Computed values

Au<sub>6</sub>SeS<sub>2</sub> (space group No. 134)
functional: r2SCAN+D4
density: 9.62 g/cm³

LiLu<sub>2</sub>RuO<sub>6</sub> (space group No. 14)
functional: DFT-r2SCAN
density: 8.45 g/cm³
energy above competing phases: -13 meV/atom
cohesive energy: 6.05 eV/atom

KLaTe<sub>2</sub> (space group No. 166)
functional: HSEsol
volume: 38.0 Å³ per atom
lab value: volume 38.36 Å³/atom (diffraction)

Ca<sub>2</sub>YFe<sub>2</sub>N<sub>5</sub> (space group No. 71)
functional: DFT-r2SCAN
shear modulus: 77 GPa
Young's modulus: 196 GPa

In<sub>3</sub>TaS<sub>4</sub> (space group No. 217)
functional: DFT-PBE
volume: 28.7 Å³ per atom

ordered Hf<sub>0.5</sub>Zr<sub>0.5</sub>Br<sub>2</sub>F (space group No. 10)
functional: r2SCAN+rVV10
net magnetic moment: 0.00 μB per atom

Ba<sub>2</sub>Fe<sub>3</sub>NiAs<sub>4</sub> (space group No. 72)
functional: DFT-r2SCAN
density: 6.33 g/cm³
energy above competing phases: 5 meV/atom
cohesive energy: 4.11 eV/atom
states at Fermi level: 0.29 per eV per atom

Pr4CoIr3O14 (space group R-3m)
functional: r2SCAN+U
bulk modulus: 179 GPa

KCu<sub>3</sub>S<sub>2</sub> (space group No. 164)
functional: HSEsol
theoretical least direct gap: 2.63 eV
density: 3.47 g/cm³
energy above competing phases: -18 meV/atom
lab value: KCu3S2 (CsAg3S2 type, C2/m): density 4.46 g/cm³ (X-ray density, X-ray diffraction); KCu3S2 (C2/m): band gap 1.46 eV (powder, UV-vis absorption)

BaFe<sub>2</sub>Te<sub>3</sub> (space group No. 6)
functional: r2SCAN+rVV10
theoretical least direct gap: 0.70 eV

Hg<sub>6</sub>Ge<sub>3</sub>Se<sub>11</sub> (space group No. 1)
functional: DFT-r2SCAN
theoretical band gap: 1.09 eV

MgPt<sub>3</sub> (space group No. 221)
functional: DFT-PBE
net magnetic moment: 0.00 μB per atom

CuAlPN<sub>3</sub> (space group No. 20)
functional: HSEsol
net magnetic moment: 0.00 μB per atom

ordered Sr<sub>0.5</sub>Ca<sub>0.5</sub>Cu<sub>2</sub>S<sub>2</sub> (space group No. 11)
functional: r2SCAN+rVV10
volume: 17.2 Å³ per atom

Gd<sub>3</sub>O<sub>4</sub> (space group No. 12)
functional: DFT-PBE
volume: 16.0 Å³ per atom

vanadium dioxide fluoride (space group No. 145)
functional: r2SCAN+U
bulk modulus: 81 GPa

ordered Ba<sub>0.45</sub>Sr<sub>0.55</sub>O (space group No. 166)
functional: DFT-r2SCAN
formation energy: -2.85 eV per atom

ThPtP (space group No. 187)
functional: DFT-PBEsol
resistivity at 300 K of a square wire 8 nm wide: 42.6 μΩ cm

alpha-chromium(IV) fluoride
functional: r2SCAN+rVV10
density: 3.57 g/cm³
energy above competing phases: 9 meV/atom
cohesive energy: 4.18 eV/atom
lab value: CrF4 (amorphous): density 2.89 g/cm³

Si<sub>2</sub>O(SO<sub>4</sub>)<sub>3</sub> (space group No. 167), start: r²SCAN
functional: GW (G0W0 from r2SCAN)
theoretical band gap: 10.16 eV

Y<sub>2</sub>MnFeO<sub>6</sub> (space group No. 14), transition: Néel
functional: r2SCAN+U fit to orders
mean-field Néel temperature by the fit to orders: 326 K
Curie-Weiss temperature by the fit to orders: -355 K
magnon bandwidth by the fit to orders: 42 meV
magnon speed by the fit to orders: 15.4 km/s

Ni<sub>3</sub>Sn<sub>4</sub> (space group No. 12)
functional: DFT-PBE
formation energy: -0.22 eV per atom
lab value: formation enthalpy -168 kJ/mol (solution calorimetry in liquid tin)

thallous chromate (space group No. 12)
functional: DFT-PBE
density: 6.28 g/cm³
energy above competing phases: -111 meV/atom
cohesive energy: 4.43 eV/atom
lab value: Tl2CrO4 (Pnma): density 6.91 g/cm³

AuI (space group P42/ncm)
functional: DFT-r2SCAN
electronic permittivity by r2SCAN: 6.58

Tl<sub>2</sub>Mn<sub>5</sub>Se<sub>6</sub> (space group No. 22)
functional: DFT-r2SCAN
formation energy: -0.81 eV per atom

BaGaAlSe<sub>4</sub> (space group No. 82)
functional: DFT-HSE06
formation energy: -1.32 eV per atom

BeGa<sub>2</sub>O<sub>4</sub> (space group No. 11), ISPIN = 1
functional: r2SCAN+U
volume: 11.2 Å³ per atom

TiTaO<sub>4</sub> (space group No. 119)
functional: DFT-r2SCAN
volume: 12.5 Å³ per atom

NaAuF4 (space group I4/mcm)
functional: DFT-HSE06
theoretical band gap: 4.45 eV

Hf<sub>2</sub>Nb<sub>7</sub>B<sub>2</sub>C<sub>9</sub> (space group No. 65)
functional: DFT-r2SCAN
net magnetic moment: 0.00 μB per atom

ScAlSi (space group Pnma)
functional: DFT-r2SCAN
shear modulus: 68 GPa
Young's modulus: 167 GPa

Tl<sub>4</sub>PbTe<sub>3</sub> (space group No. 140)
functional: DFT-PBE
density: 8.58 g/cm³
energy above competing phases: -2 meV/atom
cohesive energy: 2.61 eV/atom
lab value: density 9.07 g/cm³ (tetragonal, experimental density)